DFT results

formula & symmetry & case & functional & result & lab value \\
\hline
InGaN$_2$ & R3m & S$_{N}$ center (next to 1 Ga and 3 In), x_S = 25% & DFT-PBEsol & lattice constant a 3.390 Å; lattice constant c 18.33 Å; mean distance from the doped site to its 4 nearest neighbours 2.502 Å; change in volume per atom 13.45 % & - \\
A15 V$_3$Sn & - & - & DFT-PBE & lattice constant a 4.960 Å; density 7.390 g/cm³; mean distance to the nearest neighbour 2.553 Å; mean distance from V to its 14 nearest neighbours 2.882 Å & a = 4.96 Å (X-ray diffraction) \\